{"compound": "GaAl5P3As3", "space_group": "Pmm2", "method": "r²SCAN", "remark": "doubtful", "electron effective mass [m₀]": 0.32}
{"compound": "Ga3B2As4Sb", "space_group": "Imm2", "method": "PBEsol", "cell volume per atom [Å3/atom]": 20}
{"compound": "ScTiMn4", "space_group": "F-43m", "system": "-3% biaxial strain in the (111) plane, other dimensions held", "method": "WC", "near-Fermi-level density of states (DOS, window half-width ≈ 0.2 eV) [states/eV per atom]": 1.228, "electron spin polarization in an energy window around EF [%]": 22.83, "largest local spin magnetic moment μ_spin [Bohr magnetons]": 0.580}
{"compound": "Zr2Si2TeSe", "space_group": "P4mm", "method": "PBEsol", "remark": "without LO-TO splitting", "ω_max(Γ) [cm⁻¹]": 338}
{"compound": "wurtzite indium(III) arsenide", "space_group": "P63mc", "system": "-1.6% axial strain in the [0001] direction", "method": "PET-MAD-S 1.6+D3(BJ) (machine-learned potential)", "lowest ω_opt(Γ) (< 0 if imaginary) [cm⁻¹]": 44.02}
{"compound": "ZnCu2SiS3Te", "space_group": "Cm", "method": "HISS", "cell volume per atom [Å3/atom]": 20}
{"compound": "In3GaAs2PSb", "space_group": "Pm", "method": "r²SCAN+rVV10", "calculated electronic band gap [eV]": 0.0}
{"compound": "Ca2ScS3", "space_group": "P-3m1", "method": "PBEsol", "near-Fermi-level density of states (DOS, window half-width ≈ 0.2 eV) [states/eV per atom]": 0.280, "Hill shear modulus [GPa]": 51.54, "VRH-averaged elastic modulus E [GPa]": 125.9, "elastic tensor component C11 [GPa]": 139.1, "elastic tensor component C12 [GPa]": 36.47, "elastic tensor component C13 [GPa]": 48.75}
{"compound": "AgEuTeF", "space_group": "P4/nmm", "method": "PBEsol", "elastic tensor component C44 [GPa]": 28.26, "largest local spin magnetic moment μ_spin [Bohr magnetons]": 6.765, "ν_VRH": 0.316, "vL (polycrystal) [km/s]": 3.320, "transverse elastic wave velocity in the polycrystal [km/s]": 1.724, "θD from elastic constants [K]": 207.8}
{"compound": "RuWHf2", "space_group": "P4/mmm", "method": "PBEsol", "near-Fermi-level density of states (DOS, window half-width ≈ 0.2 eV) [states/eV per atom]": 0.759, "average Fermi velocity [10⁵ m/s]": 5.506, "Hill shear modulus [GPa]": 87.91, "VRH-averaged elastic modulus E [GPa]": 230.1, "elastic tensor component C11 [GPa]": 308.9, "elastic tensor component C12 [GPa]": 161.0}
{"compound": "NbTi2SiC4", "space_group": "P3m1", "method": "HSE06", "lowest ω_opt(Γ) (< 0 if imaginary) [cm⁻¹]": 84.33}
{"compound": "Mo2NbHf", "space_group": "P4/mmm", "method": "PBEsol", "near-Fermi-level density of states (DOS, window half-width ≈ 0.2 eV) [states/eV per atom]": 1.083, "average Fermi velocity [10⁵ m/s]": 4.823, "polarization-averaged intraband plasma energy [eV]": 7.494, "in-plane Drude plasma frequency [eV]": 7.533, "ωp ∥ c [eV]": 7.415, "⟨ρλ⟩ (orientational average) [10⁻¹⁶ Ω m²]": 5.756}
{"compound": "Heusler AlCo2Nb", "system": "under +1.5% shear between [001] and [110]", "method": "PBEsol", "net magnetic moment μ [μB/atom]": 0.5, "expt.": "unstrained AlCo2Nb (Fm-3m): saturation moment per atom = 0.3375 μB"}
{"compound": "In3Ga2P2Sb3", "space_group": "R3m", "method": "PBEsol", "cell volume per atom [Å3/atom]": 29}
{"compound": "Ca2LiPO", "space_group": "P4/mmm", "method": "rMS-RPBEl", "electron effective mass [m₀]": 0.28}
{"compound": "WC-type zirconium monotelluride", "system": "under uniaxial strain of +1.5% in the [11-20] direction, other dimensions fixed", "method": "HSE06", "lowest ω_opt(Γ) (< 0 if imaginary) [cm⁻¹]": 202.8}
{"compound": "MoVP2", "space_group": "Pmc21", "system": "m/n superlattice, m = 2, n = 2", "method": "r²SCAN", "E_f [eV per atom]": -0.8}
{"compound": "NiTeSe4", "space_group": "P-1", "method": "rVV10", "cell volume per atom [Å3/atom]": 24}
{"compound": "AuZnPd2Sc2", "space_group": "Amm2", "method": "HSE06", "E_f [eV per atom]": -0.9}
{"compound": "CuPd3Pt2", "space_group": "P4/mmm", "method": "PBEsol+DMFT", "largest local d moment surviving at long times in the paramagnet [Bohr magnetons]": 0.112, "maximum instantaneous local moment of a d shell [Bohr magnetons]": 0.777, "mass enhancement factor": 1.062}
{"compound": "AlCu2BSe4", "space_group": "I-4", "method": "HSE06", "calculated direct gap Eg,dir [eV]": 2.644}
{"compound": "ZnNb2Sc", "space_group": "P4/mmm", "method": "optB88-vdW", "near-Fermi-level density of states (DOS, window half-width ≈ 0.2 eV) [states/eV per atom]": 1.109}
{"compound": "lead(IV) oxide (PbO2)", "space_group": "C2/m", "system": "under uniaxial strain of +3% in the [010] direction, other dimensions fixed", "method": "r²SCAN", "remark": "without LO-TO splitting", "ω_max(Γ) [cm⁻¹]": 610, "expt.": "unstrained PbO2 (P42/mnm): highest zone-centre phonon = 653 cm⁻¹ (Raman)"}
{"compound": "AlW3Nb4", "space_group": "Pmmm", "method": "PBEsol", "near-Fermi-level density of states (DOS, window half-width ≈ 0.2 eV) [states/eV per atom]": 0.554, "Hill shear modulus [GPa]": 69.14, "VRH-averaged elastic modulus E [GPa]": 187.8, "ν_VRH": 0.358, "vL (polycrystal) [km/s]": 5.115, "transverse elastic wave velocity in the polycrystal [km/s]": 2.405}
{"compound": "Ga2NP", "space_group": "P3m1", "system": "+1.2% (10-10) biaxial strain", "method": "PBEsol", "polarization-averaged intraband plasma energy [eV]": 1.879, "⟨ρλ⟩ (orientational average) [10⁻¹⁶ Ω m²]": 69.83, "total energy per atom referenced to zero strain [meV atom⁻¹]": 3.013, "average in-plane stress (tensile positive) [GPa]": 2.552}
{"compound": "Ga4AlP2Bi3", "space_group": "Cm", "method": "r²SCAN", "average distance from Bi to its 4 nearest neighbors [Å]": 2.704}
{"compound": "Hf4CF3", "space_group": "Pm-3m", "method": "MS0", "cell volume per atom [Å3/atom]": 13}
{"compound": "Zn3CdSe2Te2", "space_group": "R3m", "method": "HSE06", "lowest ω_opt(Γ) (< 0 if imaginary) [cm⁻¹]": 30.59}
{"compound": "ScGaAl3As5", "space_group": "Imm2", "method": "r²SCAN+rVV10", "remark": "doubtful", "electron effective mass [m₀]": 1.79}
{"compound": "Ga2ScYO4Se2", "space_group": "I4mm", "method": "AM05", "remark": "doubtful: it includes the strain energy of another functional's geometry", "energy relative to the composition-weighted average of YGaO2Se and ScGaO2Se in their P4mm forms [meV atom⁻¹]": 0.340}
{"compound": "PtRu", "space_group": "P-6m2", "method": "r²SCAN", "near-Fermi-level density of states (DOS, window half-width ≈ 0.2 eV) [states/eV per atom]": 1.323, "average Fermi velocity [10⁵ m/s]": 3.730, "polarization-averaged intraband plasma energy [eV]": 6.754, "in-plane Drude plasma frequency [eV]": 6.862, "ωp ∥ c [eV]": 6.532, "⟨ρλ⟩ (orientational average) [10⁻¹⁶ Ω m²]": 5.314}
{"compound": "Mg4S2SeTe", "space_group": "Amm2", "method": "r²SCAN+rVV10", "E_f [eV per atom]": -1.4}